Simulation summary

DFT-HSE06 gives trigonal Nb4W3Mo2 [P-3m1] a density of states within about 0.2 eV of the Fermi energy of 0.445 states/eV per atom.
DFT-PBEsol gives monoclinic Li4AgAu3O4 [C2/m] a ΔH_f of -0.93 eV per atom.
MS1 gives cubic NiPtGe [F-43m] (at the lattice parameters of PdPtGe) a density of states within about 0.2 eV of the Fermi energy of 0.405 states/eV per atom, a mean Fermi velocity ⟨v_F⟩ of 6.675 10⁵ m/s, a spin polarization near E_F of 23.94 % and a maximum atom-resolved spin moment of 0.502 Bohr magnetons.
DD-r2SCANH predicts that tetragonal CuCd2GaSe4 [I-4] (biaxially strained by -3.6% in the (110) plane, cell otherwise fixed) has a calculated smallest direct gap of 1.466 eV.
DFT-HSE06 gives rhombohedral CaMgTi2O6 [R3] a mixing enthalpy with respect to R-3 MgTiO3 and R-3 CaTiO3 of 10.79 meV/atom.
DFT-HSE06 gives orthorhombic CdZn3Se3Te [Pmm2] (+2.4% axial strain in the [010] direction) a mean atomic volume of 26.2 A^3/atom.
DFT (LDA) gives rhombohedral tungsten(IV) selenide [R3m] (at the lattice parameters of WS2) a calculated band gap of 0.50 eV. Experiment gives unstrained WSe2 (2H, P63/mmc) a band gap of 1.3 eV (time-resolved ARPES).
PBEsol0 gives rhombohedral AlBAs2 [R3m] (ε_biax = -1% in the (0001) plane) a calculated band gap of 1.45 eV.